crystal  space group  method  remark  result  measured
SnHf2SiO8  Imm2  SevenNet-l3i5 (machine-learned potential)  -  Hill-averaged shear modulus GH 93.09 GPa; polycrystalline Young's modulus (Hill) 242.1 GPa; Γ-point frequency of the computational cell's topmost phonon branch 808.2 cm-1; energy of mixing ΔE_mix (reference states: SnSi3O8 and SnHf3O8, both in space group Immm) 61.45 meV atom⁻¹; Poisson's ratio (Voigt–Reuss–Hill average) 0.300; longitudinal acoustic velocity (polycrystalline average) 6.548 km/s  -
Pt4Bi7Sb  R3  PET-OMat-S (machine-learned potential)  -  Hill-averaged shear modulus GH 22.67 GPa; polycrystalline Young's modulus (Hill) 61.68 GPa; Γ-point frequency of the computational cell's topmost phonon branch 144.6 cm-1; energy of mixing ΔE_mix (reference states: PtBi2 and PtSb2, both in space group Pa-3) 5.107 meV atom⁻¹; Poisson's ratio (Voigt–Reuss–Hill average) 0.360; longitudinal acoustic velocity (polycrystalline average) 2.882 km/s  -
zinc-blende indium monoantimonide  -  PBE  doubtful  Hill-averaged shear modulus GH 16.45 GPa; polycrystalline Young's modulus (Hill) 43.00 GPa; C11 52.73 GPa; C12 29.41 GPa; C44 20.72 GPa; Poisson's ratio (Voigt–Reuss–Hill average) 0.307  shear modulus 24.2 GPa (zincblende, isotropic polycrystal average), Young's modulus 61.9 GPa (zincblende, isotropic polycrystal average), C11 67.2 GPa (ZnS type, single crystal, adiabatic), C12 36.7 GPa (single crystal, 298 K, adiabatic), C44 30.2 GPa (cubic ZnS structure), Poisson's ratio 0.298 (isotropic average of measured elastic constants)
Cd3Hg3S3TeSe2  P31m  PBEsol  doubtful  Hill-averaged shear modulus GH 13.06 GPa; polycrystalline Young's modulus (Hill) 36.18 GPa; Poisson's ratio (Voigt–Reuss–Hill average) 0.386; longitudinal acoustic velocity (polycrystalline average) 3.264 km/s; transverse wave speed cT in a polycrystalline solid 1.408 km/s; ΘD (elastic) 156.4 K  -
InGaN2  P-4m2  PBE  -  Hill-averaged shear modulus GH 71.66 GPa; polycrystalline Young's modulus (Hill) 184.1 GPa; energy of mixing ΔE_mix (reference states: InN and GaN, both in space group F-43m) 48.17 meV atom⁻¹; Poisson's ratio (Voigt–Reuss–Hill average) 0.284; longitudinal acoustic velocity (polycrystalline average) 6.100 km/s; transverse wave speed cT in a polycrystalline solid 3.349 km/s  -
RuFe2Pd  P4/mmm  MACE-MPA-0 (machine-learned potential)  not the ground state  Hill-averaged shear modulus GH 44.64 GPa; polycrystalline Young's modulus (Hill) 123.0 GPa; C11 185.4 GPa; C12 169.3 GPa; C13 159.0 GPa; C33 168.1 GPa  -
Zn6Te2SSe3  C2  PET-OMAD-S+D3(BJ) (machine-learned potential)  -  Hill-averaged shear modulus GH 26.74 GPa; polycrystalline Young's modulus (Hill) 70.44 GPa; Γ-point frequency of the computational cell's topmost phonon branch 310.3 cm-1; energy of mixing ΔE_mix (reference states: Zn2SSe and Zn2TeSe, both in space group P-4m2) 4.890 meV atom⁻¹; Poisson's ratio (Voigt–Reuss–Hill average) 0.317; longitudinal acoustic velocity (polycrystalline average) 4.232 km/s  -
AgGaTe2  I-42d  PET-OMAD-S (machine-learned potential)  -  Hill-averaged shear modulus GH 17.34 GPa; polycrystalline Young's modulus (Hill) 46.21 GPa; C11 61.95 GPa; C12 39.59 GPa; C13 38.43 GPa; C33 57.88 GPa  -
zinc-blende cadmium(II) telluride  -  PET-MAD-S 1.6 (machine-learned potential)  -  Hill-averaged shear modulus GH 8.48 GPa; polycrystalline Young's modulus (Hill) 23.62 GPa; C11 42.23 GPa; C12 33.87 GPa; C44 13.56 GPa; Poisson's ratio (Voigt–Reuss–Hill average) 0.393  shear modulus 14 GPa (polycrystal, 298 K), Young's modulus 37.3 GPa, C11 56.2 GPa (zinc blende, 77 K), C12 36.7 GPa (cubic), C44 20.4 GPa (cubic), Poisson's ratio 0.4
CuCrAsBr  R3m  PET-OMat-S (machine-learned potential)  -  Hill-averaged shear modulus GH 17.44 GPa; polycrystalline Young's modulus (Hill) 46.91 GPa; C11 71.07 GPa; C12 33.82 GPa; C13 41.15 GPa; C33 84.59 GPa  -
Cd2Hg2S3Se  Pmm2  PET-MAD-S 1.6 (machine-learned potential)  -  Hill-averaged shear modulus GH 13.40 GPa; polycrystalline Young's modulus (Hill) 37.12 GPa; Poisson's ratio (Voigt–Reuss–Hill average) 0.385; longitudinal acoustic velocity (polycrystalline average) 3.391 km/s; transverse wave speed cT in a polycrystalline solid 1.464 km/s; ΘD (elastic) 165.0 K  -
MgZr2O5  Cmcm  SevenNet-0+D3(BJ) (machine-learned potential)  -  Hill-averaged shear modulus GH 53.83 GPa; polycrystalline Young's modulus (Hill) 143.3 GPa  -
Pd4SeS7  R3  SevenNet-0 (machine-learned potential)  -  Hill-averaged shear modulus GH 6.97 GPa; polycrystalline Young's modulus (Hill) 20.39 GPa; Γ-point frequency of the computational cell's topmost phonon branch 302.0 cm-1; Poisson's ratio (Voigt–Reuss–Hill average) 0.463; longitudinal acoustic velocity (polycrystalline average) 4.223 km/s; transverse wave speed cT in a polycrystalline solid 1.103 km/s  -
WMo6  C2/m  PET-MAD-S 1.6 (machine-learned potential)  -  Hill-averaged shear modulus GH 102.1 GPa; polycrystalline Young's modulus (Hill) 258.2 GPa; Poisson's ratio (Voigt–Reuss–Hill average) 0.264; longitudinal acoustic velocity (polycrystalline average) 5.293 km/s; transverse wave speed cT in a polycrystalline solid 2.998 km/s; ΘD (elastic) 395.1 K  -
Zn3CdTe2Se2  Fmm2  PET-MAD-S 1.6 (machine-learned potential)  -  Hill-averaged shear modulus GH 22.59 GPa; polycrystalline Young's modulus (Hill) 58.81 GPa; Γ-point frequency of the computational cell's topmost phonon branch 203.5 cm-1; energy of mixing ΔE_mix (reference states: Cd2TeSe and Zn2TeSe, both in space group P-4m2) 6.866 meV atom⁻¹; Poisson's ratio (Voigt–Reuss–Hill average) 0.302; longitudinal acoustic velocity (polycrystalline average) 3.789 km/s  -
CdHgTe2  Cm  SevenNet-0+D3(BJ) (machine-learned potential)  -  Hill-averaged shear modulus GH 8.03 GPa; polycrystalline Young's modulus (Hill) 22.59 GPa; Poisson's ratio (Voigt–Reuss–Hill average) 0.406; longitudinal acoustic velocity (polycrystalline average) 2.752 km/s; transverse wave speed cT in a polycrystalline solid 1.092 km/s; ΘD (elastic) 112.6 K  -
ZrVS8  P422  SevenNet-l3i5 (machine-learned potential)  -  Hill-averaged shear modulus GH 23.39 GPa; polycrystalline Young's modulus (Hill) 61.04 GPa; C11 99.08 GPa; C12 49.81 GPa; C13 17.16 GPa; C33 104.7 GPa  -
Ga5AlP4As2  P3m1  PBEsol  -  Hill-averaged shear modulus GH 47.58 GPa; polycrystalline Young's modulus (Hill) 119.0 GPa; C11 149.2 GPa; C12 50.78 GPa  -
K6Au2Si3Ge5  Pm  PET-MAD-S 1.6 (machine-learned potential)  -  Hill-averaged shear modulus GH 11.97 GPa; polycrystalline Young's modulus (Hill) 30.48 GPa; Γ-point frequency of the computational cell's topmost phonon branch 379.6 cm-1; energy of mixing ΔE_mix (reference states: K3AuGe4 and K3AuSi4, both in space group Pmmn) 6.779 meV atom⁻¹; Poisson's ratio (Voigt–Reuss–Hill average) 0.273; longitudinal acoustic velocity (polycrystalline average) 3.204 km/s  -
Y2ScNbO7  Cm  MACE-MPA-0 (machine-learned potential)  -  Hill-averaged shear modulus GH 34.73 GPa; polycrystalline Young's modulus (Hill) 93.59 GPa; Poisson's ratio (Voigt–Reuss–Hill average) 0.347; longitudinal acoustic velocity (polycrystalline average) 6.135 km/s; transverse wave speed cT in a polycrystalline solid 2.967 km/s; ΘD (elastic) 391.0 K  -
TaW  Pm-3m  EAM (force field)  -  Hill-averaged shear modulus GH 103.2 GPa; polycrystalline Young's modulus (Hill) 271.1 GPa; mixing enthalpy (reference states: Ta and W, both in space group Im-3m) 8.893 meV atom⁻¹; Poisson's ratio (Voigt–Reuss–Hill average) 0.314; longitudinal acoustic velocity (polycrystalline average) 4.590 km/s; transverse wave speed cT in a polycrystalline solid 2.390 km/s  -
L10 PdPt  -  r²SCAN  -  Hill-averaged shear modulus GH 58.84 GPa; polycrystalline Young's modulus (Hill) 162.8 GPa; Poisson's ratio (Voigt–Reuss–Hill average) 0.383; longitudinal acoustic velocity (polycrystalline average) 4.327 km/s; transverse wave speed cT in a polycrystalline solid 1.883 km/s; ΘD (elastic) 256.3 K  -
ZrScAg6  P-6m2  MACE-MPA-0 (machine-learned potential)  -  Hill-averaged shear modulus GH 31.45 GPa; polycrystalline Young's modulus (Hill) 84.00 GPa; C11 116.1 GPa; C12 71.06 GPa; C13 57.18 GPa; C33 167.5 GPa  -
WMoSi4  Cmme  PET-OMat-S (machine-learned potential)  -  Hill-averaged shear modulus GH 159.2 GPa; polycrystalline Young's modulus (Hill) 380.8 GPa  -